Computed values

According to GGA-PBE, cubic Cu$_3$TaTe$_4$ in P-43m has a ΔH$_f$ of -0.3 eV per atom.
At the DD-RSH-CAM level, rocksalt MgS in Fm-3m shows a calculated excess of the smallest direct bandgap over the fundamental bandgap at the DD-RSH-CAM level of 1.02 eV.
According to r2SCAN meta-GGA, BaLa2S4 in Cmcm has a D$_{calc}$ of 4.37 g cm⁻³, a decomposition energy (negative if stable) of 29 meV per atom and a cohesive energy of 5.58 eV per atom. Experiment gives BaLa2S4 (Th3P4 type, I-43d) a density of 5.09 g/cm³ (X-ray density).
At the GGA-PBE level, Hf2TaB6 in P6/mmm shows a net magnetic moment μ of 0.0 μB/atom.
According to r2SCAN+rVV10, skutterudite RhSb$_3$ has a net magnetic moment μ of 0.0 μB/atom.
At the r2SCAN meta-GGA level, trigonal CuCr$_2$Se$_2$SCl in P3m1 shows a ΔH$_f$ of -0.8 eV per atom.
According to HSEsol, Sr2SiSe4 in P21/c has a calculated energy band gap of 3.3 eV.
At the r2SCAN meta-GGA level, orthorhombic Na$_2$HgF$_4$ in Pbam shows a ΔH$_f$ of -2.4 eV per atom.
At the r2SCAN meta-GGA level, hexagonal KNbS$_2$ in P6$_3$/mmc shows a mean atomic volume of 20 Å3/atom. In experiments on it, the volume is 19.65 Å³/atom (diffraction).
According to GGA-PBE, orthorhombic AgF$_2$ in Pbca has a calculated energy band gap of 0.3 eV. Experiment gives it a band gap of 2.2 eV (alpha-AgF2, ceramic, spectroscopic ellipsometry).
According to r2SCAN meta-GGA, monoclinic FeAlO(PO$_4$) in C2/m has a net magnetic moment μ of 0.0 μB/atom.
According to r2SCAN+U, rhombohedral GdCr$_4$O$_{12}$ in R3 has a calculated energy band gap of 2.1 eV.
According to r2SCAN+U, NaFeGe2O6 in C2/c has a D$_{calc}$ of 4.52 g cm⁻³ and a decomposition energy (negative if stable) of -13 meV per atom.
According to r2SCAN meta-GGA, monoclinic Sc$_2$NiSi$_2$ in C2/m has a D$_{calc}$ of 4.22 g cm⁻³, a decomposition energy (negative if stable) of 3 meV per atom, a cohesive energy of 5.30 eV per atom and a DOS at the Fermi level of 0.42 per eV per atom.
At the HSE06 hybrid DFT level, hexagonal YZnPSe in P6$_3$mc shows a calculated energy band gap of 1.5 eV.
At the r2SCAN meta-GGA level, TcI2Cl2 in P2/c shows a largest local moment of 1.91 Bohr magnetons, a saturation magnetisation μ_0M_s of 0.00 T and a ferromagnetic stabilization energy relative to the lowest competing magnetic order of -7 meV per magnetic atom.
According to r2SCAN meta-GGA, cubic Fe$_9$Co$_{17}$Si$_6$ in Fm-3m has a mean atomic volume of 11 Å3/atom.
According to r2SCAN meta-GGA, tetragonal KAlTe$_2$ in I-4m2 has a D$_{calc}$ of 4.01 g cm⁻³ and a cohesive energy of 3.15 eV per atom.
According to r2SCAN meta-GGA, tetragonal LiAgCoF$_6$ in P4$_2$nm has a ΔH$_f$ of -2.1 eV per atom.
At the r2SCAN+U level, Ti8O11 in C2/m shows a D$_{calc}$ of 4.38 g cm⁻³.
At the r2SCAN+U level, orthorhombic MnHfO$_3$ in Ibca shows a net magnetic moment μ of 0.0 μB/atom.
According to r2SCAN meta-GGA, NaNO2 in Imm2 has a bulk modulus B$_0$ of 30 GPa. In the lab, NaNO2 (Imm2) shows a bulk modulus of 21.9 GPa (single crystal, X-ray diffraction in a diamond anvil cell).
According to GGA-PBE, cubic CsSnF$_3$ in P2$_1$3 has a ΔH$_f$ of -2.5 eV per atom.
At the r2SCAN meta-GGA level, BaFe4S5 in C2/m shows a net magnetic moment μ of 0.0 μB/atom.
According to r2SCAN+U+rVV10, MoCl4 in P-1 has a largest local moment of 1.43 Bohr magnetons, a saturation magnetisation μ_0M_s of 0.00 T and a ferromagnetic stabilization energy relative to the lowest competing magnetic order of -3 meV per magnetic atom.
At the r2SCAN meta-GGA level, LiNbO3 in I4mm shows a net magnetic moment μ of 0.0 μB/atom.
According to r2SCAN+rVV10, orthorhombic LiEuCl$_3$ in Cmcm (remark: the magnetic order is undecided) has a largest local moment of 6.87 Bohr magnetons, a saturation magnetisation μ_0M_s of 0.76 T and a ferromagnetic stabilization energy relative to the lowest competing magnetic order of 1 meV per magnetic atom.
According to r2SCAN+U, monoclinic Na$_2$MnIrO$_6$ in C2/m has a ΔH$_f$ of -1.4 eV per atom.
At the r2SCAN meta-GGA level, monoclinic Na$_2$CuFe$_3$O$_8$ in P2 shows a net magnetic moment μ of 0.0 μB/atom.
At the HSE06 hybrid DFT level, Ca5Mn4O10 in C2 shows a Heyd–Scuseria–Ernzerhof (HSE06) energy gap E$_g$ of 2.39 eV.
At the r2SCAN meta-GGA level, ScNbCo2 in Fm-3m shows a D$_{calc}$ of 7.10 g cm⁻³, a decomposition energy (negative if stable) of 26 meV per atom, a cohesive energy of 5.18 eV per atom and a DOS at the Fermi level of 0.42 per eV per atom.
According to r2SCAN meta-GGA, Mn3FeCo2As3 in Amm2 has a D$_{calc}$ of 7.86 g cm⁻³, a cohesive energy of 3.86 eV per atom and a DOS at the Fermi level of 0.541 per eV per atom.